Simulation summary

Compound; Space group; Case; experiment; Theory; Volume [Å³/atom]
Si3C; R3m; -; -; PBEsol; 14.2
Cu2ZnGeS3Te; Cm; -; -; HISS+SOC; 20.5
MgY2SnO6; R-3; -; -; r2SCAN+D3(BJ); 12.3
InAl2B2N5; Imm2; -; -; PBEsol; 9.2
BaVF6; R-3m; -; -; PBEsol; 13.9
WAu; Cmme; -; -; PBEsol; 16.3
PdAg; Fddd; -; -; PBEsol; 15.5
LaRu2Si2N; I4/mmm; -3% uniaxial strain along [110]; -; PET-OMat-S (machine-learned potential); 16.0
L12 NbRu3; Pm-3m; -; -; PBEsol; 14.3
HgZn3Se4; P-43m; -; -; Stillinger-Weber (force field); 24.0
Ba2TlTaO6; Fm-3m; -; -; SevenNet-l3i5 (machine-learned potential); 15.6
CaMg2Sb2; P-3m1; +1.5% uniaxial strain along [11-20]; unstrained CaMg2Sb2 (P-3m1): volume = 28.51 Å³/atom (diffraction); SG4; 27.9
AlNiF6; R-3; -; -; PET-OMat-S (machine-learned potential); 11.5
ScPt6Al; P4/mmm; -; -; PET-OMat-S (machine-learned potential); 15.5
CdMn2SnO6; R3; -; -; r2SCAN; 11.4
Ag2AcScSe4; P2/m; -; -; PBEsol; 24.0